Crystal & Space group & Case & experiment & Method & Remark & Result \\
\hline
Nb11Ta & Cmmm & at 6 GPa & - & HSE06 hybrid DFT & - & volume 17.3 Å³/atom \\
Sn2TiTe6 & #12 & - & - & vdW-DF2 & - & density of states within about 0.2 eV of the Fermi level 0.655 states/eV per atom \\
Pb3HgTe4 & P4/mmm & at 6 GPa & - & DFT (PBEsol) & - & volume 28.8 Å³/atom \\
ZrAgSn & #189 & - & - & DFT-LDA & - & formation energy -0.25 eV/atom \\
ScAuIn5 & P4/mmm & -2% uniaxial strain along [001] & - & r2SCAN meta-GGA & - & lattice constant a 4.787 Å; lattice constant c 7.115 Å; density 8.311 g/cm³; mean distance to the nearest neighbour 2.929 Å; shortest distance from Au to its first shell of neighbours 2.851 Å; longest distance from Au to its first shell of neighbours 2.851 Å \\
BaMn3O4 & #65 & - & - & r2SCAN meta-GGA & doubtful: it includes the strain energy of another functional's geometry & formation energy -2.01 eV/atom \\
ScPdLiAl & I-4m2 & - & - & MACE-MPA-0 (machine-learned potential) & - & formation energy -0.66 eV/atom \\
SrPtO3 & #182 & with the lattice vectors of CaPtO3 & - & TASK & doubtful & mean electron effective mass 2.01 m_e \\
AlB2-type CrB2 & P6/mmm & - & Debye temperature = 726 K & DFT (PBEsol) & doubtful & transverse speed of sound in a polycrystal 5.063 km/s; elastic Debye temperature 860.4 K \\
Cr8Co & #139 & biaxial ε_∥ = +1.5%, (001) plane & - & PBEsol+DMFT & - & largest lasting moment of a d shell in the paramagnet 0.897 μB; largest instantaneous moment of a d shell 2.004 μB; mass enhancement of the quasiparticles 1.766 \\
PbCdSe2 & #186 & uniaxial [11-20] strain of -1.5% & - & DFT (PBEsol) & - & volume 29.3 Å³/atom \\
Rb2BaCd2Se4 & #12 & - & - & PET-OMat-S (machine-learned potential) & - & volume 35.4 Å³/atom \\
chromium antimonate & #65 & - & - & r2SCAN meta-GGA & - & volume 10.8 Å³/atom \\
MgSb4Te7 & P-3m1 & - & - & HLE16 & - & hole mass (harmonic mean over directions) 0.238 m_e \\
Ge2STe & Pmc21 & - & - & DFT (PBEsol) & - & formation energy -0.05 eV/atom \\
InSbSTe2 & Cm & - & - & DFT (PBEsol) & - & density of states within about 0.2 eV of the Fermi level 0.475 states/eV per atom \\
germanium & #96 & - & - & TASK & - & calculated smallest direct gap 1.076 eV \\
antimony tribromide & #162 & - & - & r2SCAN+rVV10 & - & shear modulus (Hill average) 6.51 GPa; Young's modulus (Hill average) 16.68 GPa; elastic constant C11 29.41 GPa; elastic constant C12 11.52 GPa; elastic constant C13 4.61 GPa \\
C6H4ClNO & #4 & biaxial ε_∥ = +2%, (100) plane & - & rVV10 & - & energy relative to the unstrained cell 0.577 meV/atom; mean in-plane stress, positive in tension 0.376 GPa \\
Ni2Ag2In5Bi & #156 & - & - & PET-OMat-S (machine-learned potential) & - & bulk modulus 61 GPa \\
Cu2ZnSnS4 & Aem2 & - & Cu2ZnSnS4 (I-4): formation enthalpy = -468 kJ/mol (at 298 K, by reaction calorimetry from simple sulphides) & SevenNet-l3i5 (machine-learned potential) & - & formation energy -0.40 eV/atom \\
PbSn2HgS4 & #65 & - & - & HSE06 hybrid DFT & - & density of states within about 0.2 eV of the Fermi level 0.071 states/eV per atom \\
Cu4Ge2TeSSe4 & Cm & -2% biaxial strain in the (010) plane & - & r2SCAN meta-GGA & - & volume 21.3 Å³/atom \\
Li4AlGa3O8 & P1 & - & - & MACE-MPA-0 (machine-learned potential) & - & shear modulus (Hill average) 51.41 GPa; Young's modulus (Hill average) 128.8 GPa; Poisson's ratio (Hill average) 0.253; longitudinal speed of sound in a polycrystal 6.507 km/s; transverse speed of sound in a polycrystal 3.743 km/s; elastic Debye temperature 555.1 K \\
Ru4NiCu3Al8 & #38 & biaxial ε_∥ = -1%, (010) plane & - & WC & - & calculated band gap 0.00 eV \\
CaAg2SnSe4 & #121 & - & - & r2SCAN meta-GGA & - & formation energy -0.74 eV/atom \\
Mn2Ga2Se5 & #164 & - & - & rVV10 & not the ground state & calculated band gap 0.00 eV \\
Co2B & P63/mmc & - & - & HSE06 hybrid DFT & - & formation energy 0.06 eV/atom \\
RbCoC4O4 & #82 & - & - & PET-OMat-S (machine-learned potential) & - & elastic constant C44 5.45 GPa; Poisson's ratio (Hill average) 0.071; longitudinal speed of sound in a polycrystal 2.557 km/s; transverse speed of sound in a polycrystal 1.737 km/s; elastic Debye temperature 210.2 K \\
VMnFeIn & #216 & with the lattice vectors of VMnFeAl & - & MS-PBEl & doubtful & net magnetic moment 0.24 μB/atom \\
CoSi2 & Pnnm & - & - & DFT-LDA & doubtful: it includes the strain energy of another functional's geometry & energy relative to the I4/mcm structure 165.9 meV/atom \\
RuPt & #123 & - & - & SCAN+rVV10 & - & density of states within about 0.2 eV of the Fermi level 1.216 states/eV per atom; mean Fermi velocity 5.471 10⁵ m/s \\